[r2SCAN+rVV10] CuCrO4 (P21/c): mean atomic volume = 12 Å^3/atom
[GGA-PBEsol] BaSr4Be2TiN6 (P4/nmm): compression modulus = 86 GPa
[r2SCAN+rVV10] KNaPbPt2Ir4B7N7Te12 (P3): calculated density = 6.90 g cm⁻³, decomposition energy (negative if stable) = 93 meV/atom, E_coh = 5.22 eV atom⁻¹
[r²SCAN] BaLa5AlSnN2 (P4/mmm): formation energy per atom = -0.9 eV atom⁻¹
[HSE] Ag2CuPS4 (I-42m): formation energy per atom = -0.3 eV atom⁻¹
[HSEsol] Pb31TeSe32 (C2/m): net magnetization = 0.0 μB per atom
[DD-RSH-CAM with spin-orbit coupling] AgBO2 (Cc): calculated Eg^dir − Eg (DD-RSH-CAM) = 0.06 eV
[r2SCAN+rVV10] Na4Pt5H2 (P4/mnc): shear modulus G = 27 GPa, tensile modulus = 73 GPa
[r²SCAN] Zr3Ni (I-42m), (001) surface: workfunction = 3.2 eV
[PBE0] SrHfTeO6 (P312): net magnetization = 0.0 μB per atom
[r²SCAN] Zn5Sb4O15 (P3c1): net magnetization = 0.0 μB per atom
[a search for surface states (r2SCAN)] BaSiO3 (P212121): calculated band gap narrowing due to occupied surface states = 0.34 eV
[r²SCAN] MoFeSn (F-43m): shear modulus G = 64 GPa, tensile modulus = 172 GPa
[HSEsol] Mg3V2O8 (Cmce): net magnetization = 0.0 μB per atom
[HSE] Ca2CrO4 (Pbam) (remark: the magnetic order is undecided): site magnetic moment (max.) = 1.69 μ_B, spontaneous magnetization = 0.28 T, ferromagnetic stabilization energy relative to the lowest competing magnetic order = 0.0 meV per magnetic atom
[r²SCAN] ZnIn30MoO32 (P4mm) (remark: the magnetic order is undecided): site magnetic moment (max.) = 1.01 μ_B, spontaneous magnetization = 0.02 T, ferromagnetic stabilization energy relative to the lowest competing magnetic order = 0.0 meV per magnetic atom
[r2SCAN+D4] WS2 (P31m): mean atomic volume = 19 Å^3/atom; vs experiment: WS2 (R3m): volume = 17.74 Å³/atom (diffraction)
[r2SCAN+rVV10] AgCoTe4 (P21/c), (101) surface: specific surface energy = 0.6 J m⁻²
[r²SCAN] FeBe2(0001) (P63/mmc) (remark: on the Fe side of (0001), with the saddle 0.20 eV below the gas): DFT-r2SCAN reaction barrier for N2 dissociation starting from the free molecule and clean surface = 0.00 eV
[r²SCAN] LaNi2H6(10-11) (P6/mmm): r2SCAN E_ads(H2, molecular) = -0.12 eV
[r²SCAN] Rh2Th2O7 (Fd-3m): calculated density = 9.09 g cm⁻³, decomposition energy (negative if stable) = 175 meV/atom, E_coh = 6.38 eV atom⁻¹
[r2SCAN+rVV10] YBiSe3 (R3m): mean atomic volume = 29 Å^3/atom
[r²SCAN] Li5Te2Br (Imm2): compression modulus = 20 GPa
[r²SCAN] Hf2ReIr (Fm-3m), (110) surface: specific surface energy = 2.7 J m⁻²